Q: What does PET-OMat-S (machine-learned potential) give for Li4Zn4As3P (P-43m)?
A: The Hill shear modulus is 49.78 GPa, the aggregate Young's modulus Y (VRH) is 118.9 GPa, the maximum zone-centre vibrational frequency of the computational cell is 372.9 cm^-1, the LiZnP–LiZnAs mixing energy (F-43m endmembers as reference) is 3.432 meV per atom, the ν (Hill average) is 0.194 and the longitudinal sound velocity vl (polycrystalline) is 5.473 km s⁻¹.

Task: estimate the DFT-LDA result for neutral La on the Hf site in KLaHf2O6 (No. 121) (40-atom cell, chemical potentials of the pure elements) (remark: doubtful: it includes the strain energy of another functional's geometry).
Answer: energy of formation 4.84 eV

Task: estimate the PET-OMat-S (machine-learned potential) result for CoOs5 (No. 155).
Answer: isotropic aggregate VS 3.092 km s⁻¹ and θD from the mean sound velocity 426.9 K

Task: estimate the GGA-PBEsol result for the (010) surface of beta-ZrSi (Cmcm) (4.9 Å film).
Answer: specific surface energy 1.96 J m-2

Task: estimate the DFT-LDA result for a Ge-for-P substitution in MgHfP2 (No. 166) (1/14 substitution).
Answer: density of electronic states g(E) within roughly 0.4 eV on either side of the Fermi level 0.247 states/eV per atom

Task: estimate the PBE+D3(BJ) result for Cl substituting for Se (site 2 of 3) in Sb4SSe3I4 (Pm) (1 in 6).
Answer: unit-cell parameter a 8.566 Å, unit-cell edge length b 4.112 Å, c 10.32 Å, average bond length at the dopant site (3 nearest neighbors) 2.869 Å and relative change in mean atomic volume 0.140 %

Task: estimate the optB86b-vdW result for Sr4Sc2TaNbO12 (I4/mmm) (remark: doubtful).
Answer: hole effective mass (harmonic mean over directions) 1.559 m_0

Task: estimate the DFT-LDA result for the (100) surface of CaAg (Cmcm) (6.1 Å film).
Answer: density of electronic states g(E) within roughly 0.2 eV on either side of the Fermi level 0.473 states/eV per atom

Q: What does GGA-PBEsol give for CsKPb2Br6 (Amm2)?
A: The hole effective mass (harmonic mean over directions) is 0.262 m_0.

Task: estimate the GGA-PBE result for ordered ZnS0.6Te0.4 (No. 5) (remark: doubtful: it includes the strain energy of another functional's geometry).
Answer: E_form -0.58 eV atom⁻¹

Q: What does rVV10 give for a neutral W vacancy (next to 6 S) in W2Mo2S5Se3 (P3m1) (48-atom cell)?
A: The calculated HOMO-LUMO energy gap ΔEHL is 0.000 eV.

Task: estimate the PET-MAD-S 1.6 (machine-learned potential) result for Ga substituting for Ge in SiGeO4 (Cmmm) (1 in 4).
Answer: substitution energy E_sub 1.39 eV

Q: What does PBEsol+D3(BJ) give for Ga2AlAsSb2 (Imm2) (remark: doubtful: the gap is so narrow that the bands may be crossed or inverted)?
A: The calculated band-gap energy is 0.13 eV.

Task: estimate the GGA-PBE result for a neutral Sn vacancy in MgCuSn (No. 216) (24-atom supercell).
Answer: density of electronic states g(E) within roughly 0.4 eV on either side of the Fermi level 0.370 states/eV per atom

Task: estimate the PET-OMat-S (machine-learned potential) result for a neutral Cd vacancy (site 3 of 3) in ordered Cd0.5Zn0.5O (No. 156) (36-atom cell, chemical potentials of the pure elements).
Answer: energy of formation 4.62 eV

Q: What does rigid-ion Morse (force field) give for scandium zirconate (Sc4Zr3O12) (No. 148)?
A: The elastic stiffness coefficient c44 is 141.5 GPa and the maximum zone-centre vibrational frequency of the computational cell is 860.2 cm^-1.

Task: estimate the GGA-PBEsol result for Ir3Co5 (No. 42) (biaxial ε∥ = -3.6% in (100) ∥ {11-20}_hex of the parent lattice).
Answer: density of electronic states g(E) within roughly 0.4 eV on either side of the Fermi level 1.181 states/eV per atom, electron spin polarization in an energy window around EF -7.32 % and highest spin moment of any atom 1.437 Bohr magnetons

Task: estimate the PBE+D3(BJ) result for a two-dimensional (2D) nanosheet of ordered AlSb0.5As0.5 (No. 99) (3 layers thick).
Answer: density of electronic states g(E) within roughly 0.2 eV on either side of the Fermi level 0.091 states/eV per atom

Q: What does GGA-PBE give for a (110) film of Si2N2O (about 9 Å thick, with Sb for the outermost N)?
A: The E_vac − E_CBM is 4.25 eV.

Task: estimate the MACE-MPA-0 (machine-learned potential) result for a (10-11) slab of ilmenite-type zinc metatitanate (No. 148) (thickness t = 8.4 Å).
Answer: specific surface energy 0.93 J m-2

Q: What does r2SCAN+rVV10 give for an Ir-for-Pt substitution (site 4 of 4) in Fe4Pt5Ni7 (No. 35) (10% Ir-doped)?
A: The density of electronic states g(E) within roughly 0.4 eV on either side of the Fermi level is 0.577 states/eV per atom, the electron spin polarization in an energy window around EF is -49.07 %, the total spin moment per cell is 41.59 Bohr magnetons and the highest spin moment of any atom is 3.350 Bohr magnetons.

Task: estimate the GGA-PBEsol result for Ga2O3 (R-3).
Answer: V/N 10.2 A^3/atom
In the lab, Ga2O3 (C2/m) shows a volume of 10.44 Å³/atom (273 K, diffraction).

Task: estimate the GGA-PBEsol result for a (010) slab of WMoGeSi3 (No. 38) (thickness t = 6.9 Å) (remark: doubtful).
Answer: density of electronic states g(E) within roughly 0.2 eV on either side of the Fermi level 0.677 states/eV per atom

Task: estimate the HSE06 hybrid DFT result for a Si-for-Sb substitution (next to 3 Se and 3 Te) in Sb2SeTe2 (No. 160) (1/14 substitution).
Answer: calculated HOMO-LUMO energy gap ΔEHL 0.076 eV, total spin moment per cell 1 Bohr magnetons and highest spin moment of any atom 0.031 Bohr magnetons

Q: What does PET-MAD-S 1.6 (machine-learned potential) give for BaSrBi (No. 44)?
A: The V/N is 42.0 A^3/atom.

Q: What does r2SCAN meta-GGA give for a (10-10) slab of zincite (zinc monoxide) (thickness t = 8.5 Å)?
A: The specific surface energy is 1.10 J m-2.

Q: What does DFT-LDA give for a (110) slab of NbCo2Al (No. 123) (thickness t = 7.8 Å)?
A: The electron work function is 4.39 eV.

Task: estimate the DFT-LDA result for a neutral N vacancy (next to 3 Si and 1 Zn) in zinc silicon nitride (ZnSiN2) (No. 156) (36-atom supercell).
Answer: avg. 1NN radial relaxation around the defect (+ outward, − inward) -0.052 Å and maximum host-atom displacement Δr_max 0.165 Å

Q: What does r2SCAN0 give for ZrTi2GeO8 (No. 6)?
A: The calculated band-gap energy is 5.73 eV.

Q: What does PET-OMat-S (machine-learned potential) give for the (001) surface of rock-salt CdS (Fm-3m) (16.2 Å film)?
A: The specific surface energy is 0.27 J m-2.

Task: estimate the GGA-PBE result for ordered InP0.5Sb0.5 (No. 160).
Answer: density of electronic states g(E) within roughly 0.2 eV on either side of the Fermi level 0.059 states/eV per atom

Task: estimate the GGA-PBEsol result for a (110) slab of IrCoAl2 (approximately 8 Å thick, with Ti on the outermost Al sites).
Answer: electron work function 4.73 eV